## C3 Si1 [R3m, No. 160], (11-20)-oriented surface, 7.1 Å thick
r2SCAN results
work function: 5.1 eV

## Co1 P1 Zr2 [P21/m, No. 11], (0 1 0)-oriented surface, 5.5 Å thick
RPBE results
work function: 2.9 eV

## La2 Sb1 [I4/mmm, No. 139], (1 0 0)-oriented surface, 9.3 Å thick
revPBE results
work function: 1.9 eV

## Hf1 Si2 Ti1 [P21/m, No. 11], (0 1 0)-oriented surface, 5.5 Å thick
PBE results
work function: 4.0 eV

## Al2 S1 Se1, Al-site Cd (next to 1 Al and 3 S) in a sheet, 12.5% Cd doping
PBEsol results
remark: doubtful
work function: 6.0 eV

## rock salt LuSe [Fm-3m, No. 225], (1 1 0)-oriented surface, 4.0 Å thick
PBE+D3 results
work function: 3.0 eV

## C4 Si3 Ta1 [P3m1, No. 156], (11-20)-oriented surface, 4.7 Å thick
RPBE results
work function: 4.5 eV

## Se2 Ta1 [P63/mmc, No. 194], two-dimensional crystal, number of layers: 3
PBE+D3(BJ) results
work function: 5.4 eV
experimental value: Se2 Ta1 (P63/mmc): work function 5.5 eV (film, 4 layers, in-situ ultraviolet photoemission)